At the DFT-r2SCAN level, gamma-CuTi (+2.4% (100) biaxial strain, out-of-plane dimension fixed) shows a density of states within about 0.2 eV of the Fermi level of 0.614 states/eV per atom, a mean Fermi velocity of 3.758 10⁵ m/s, an energy relative to the unstrained cell of 15.30 meV/atom and a mean in-plane stress, positive in tension of 6.759 GPa.
According to optB88-vdW, Rb2PbAs2 [Ibam] has a hole mass (harmonic mean over directions) of 1.097 m_e and a highest zone-centre vibration of the computed cell of 176.2 cm⁻¹.
At the DFT-r2SCAN level, the strontium zinc cadmium fluoride SrZnCdF6 [#149] ((0001) plane strained biaxially by +2%) (remark: without LO-TO splitting) shows a highest zone-center phonon of 423 cm-1.
At the DFT-PBEsol level, BiCdMgLi2Sb [#25] (under +1.8% shear between [001] and [100]) shows an energy relative to the unstrained cell of 0.665 meV/atom and a shear stress of 0.474 GPa.
At the DFT (LDA) level, Hf2Si [I4/mcm] shows a volume of 17.8 Å³/atom.
According to DFT (LDA), CaF2 [Fm-3m] (-2% uniaxial strain along [110]) has a theoretical smallest direct gap of 7.253 eV. Experimentally, unstrained CaF2 (fluorite, Fm-3m) has a smallest direct gap of 11.7 eV (single crystal, Γ15-Γ1 interband transition, above exciton peak, reflection spectra).
According to r2SCAN+D3(BJ), KNaLi2Se2 [P4mm] has an electron effective mass of 0.29 m_e.
At the DFT-PBEsol level, V3Si5Ge [C2] shows a bulk modulus of 181 GPa.
At the DFT-r2SCAN level, ordered LaIn0.5Ga0.5 [#123] shows a lattice constant a of 3.846 Å, a lattice constant c of 7.805 Å, a density of 6.650 g/cm³ and a mean distance to the nearest neighbour of 3.315 Å.
According to PET-OMat-S (machine-learned potential), Ba3BSbO3 [#194] has a bulk modulus of 39 GPa.
At the rVV10 level, ordered Sc2S0.5Se0.5Te2 [#6] (remark: without LO-TO splitting) shows a highest zone-center phonon of 282 cm-1.
At the DFT-HSE06 level, the Ta-Au-Ga compound Ta2AuGa [#35] shows a theoretical band gap of 0.00 eV.
At the r2SCAN+D3(BJ) level, Hf2TiSe6 [R-3] shows a lattice constant a of 6.387 Å, a lattice constant c of 18.44 Å, a density of 6.721 g/cm³, a mean distance to the nearest neighbour of 2.595 Å, a shortest distance from Ti to its first shell of neighbours of 2.578 Å and a longest distance from Ti to its first shell of neighbours of 2.578 Å.
According to DFT-PBEsol, ZnGa2S4 [P-42m] has a lowest optical phonon at the zone centre (negative if imaginary) of 94.31 cm⁻¹.
According to DFT-HSE06, AcNaSbH [#187] (remark: without LO-TO splitting) has a highest zone-center phonon of 857 cm-1.
According to DFT-PBEsol, CaCdGa3 [I-4m2] has an elastic constant C33 of 130.7 GPa, an elastic constant C44 of 35.22 GPa, a Poisson's ratio (Hill average) of 0.262, a longitudinal speed of sound in a polycrystal of 4.159 km/s, a transverse speed of sound in a polycrystal of 2.362 km/s and an elastic Debye temperature of 285.8 K.
At the HISS level, the Pt-Li-Zn compound PtLiZn [#107] shows a volume of 13.3 Å³/atom.
At the DFT-r2SCAN level, the copper sulfide CuS [#186] (+2.4% (0001) biaxial strain, out-of-plane dimension fixed) (remark: without LO-TO splitting) shows a highest zone-center phonon of 306 cm-1. As measured, CuS (P63/mmc) has a highest zone-centre phonon of 475 cm⁻¹ (film, Raman spectroscopy).
According to DFT-HSE06, marcasite-type RuN2 (uniaxially strained by +3% along [001]) has a volume of 9.0 Å³/atom.
According to DFT-PBEsol, the silver copper iodide AgCu2I4 [#111] ((001) plane strained biaxially by +1.2%) has a volume of 30.9 Å³/atom.
At the MACE-MPA-0 (machine-learned potential) level, the Y-Co-Al compound YCoAl5 [#123] (uniaxially strained by +3% along [100]) shows a lowest optical phonon at the zone centre (negative if imaginary) of 133.8 cm⁻¹.
According to PET-OMAD-S (machine-learned potential), the titanium aluminum nitride TiAl3N4 [#221] has a transverse speed of sound in a polycrystal of 7.088 km/s and an elastic Debye temperature of 1132 K.
At the SCAN level, the Ta-Ti-Mo compound Ta3TiMo2 [#123] shows a density of states within about 0.2 eV of the Fermi level of 1.069 states/eV per atom.
According to DFT (LDA), chalcopyrite MgSiN2 [I-42d] (+1% biaxial strain in the (001) plane) has an energy relative to the unstrained cell of 0.981 meV/atom and a mean in-plane stress, positive in tension of 1.576 GPa.
At the HSE06+D3(BJ) level, ordered AlI0.5Br0.5 [#12] (fixed Ga2IBr cell) shows a theoretical band gap of 0.97 eV.
At the DFT-PBEsol level, LaAg2Al2 [I4/mmm] (+1.5% biaxial strain in the (110) plane) shows a density of states within about 0.2 eV of the Fermi level of 0.678 states/eV per atom, an energy relative to the unstrained cell of 3.301 meV/atom and a mean in-plane stress, positive in tension of 1.648 GPa.
At the PET-OMat-S (machine-learned potential) level, the Sr-Hf-Ir-Al compound SrHfIrAl [#216] shows a longitudinal speed of sound in a polycrystal of 3.664 km/s, a transverse speed of sound in a polycrystal of 1.497 km/s and an elastic Debye temperature of 187.6 K.
At the PET-MAD-S 1.6 (machine-learned potential) level, AgBO2 [#122] shows a lowest optical phonon at the zone centre (negative if imaginary) of 106.6 cm⁻¹, a mean lattice thermal conductivity at 300 K of 7.322 W/(m K), a lattice thermal conductivity across the c axis at 300 K of 7.551 W/(m K), a lattice thermal conductivity along the c axis at 300 K of 6.865 W/(m K) and a mean lattice thermal conductivity at 300 K with a single isotope of each element of 7.417 W/(m K).
According to DFT-PBEsol, epsilon-SnCu3 [#59] ((010) plane strained biaxially by -2.4%) (remark: without LO-TO splitting) has a highest zone-center phonon of 244 cm-1.
According to DFT-PBEsol, the Fe-Pd compound FePd [#141] (+1% (001) biaxial strain, out-of-plane dimension fixed) has a magnetic moment of 1.64 μB/atom. When unstrained FePd (alloy, Fm-3m) is measured, the saturation moment per atom is 1.685 μB (magnetic induction).
At the PET-MAD-S 1.6 (machine-learned potential) level, the titanium gallium germanide Ti4GaGe [#187] (remark: without LO-TO splitting) shows a highest zone-center phonon of 284 cm-1.
At the SCAN0 level, 2H β-CuCNS (+1% (10-10) biaxial strain, out-of-plane dimension fixed) shows a theoretical smallest direct gap of 4.488 eV. Measurements on CuCNS (rhombohedral beta-CuCNS, R3m) find a smallest direct gap of 3.84 eV (film, UV-vis absorption).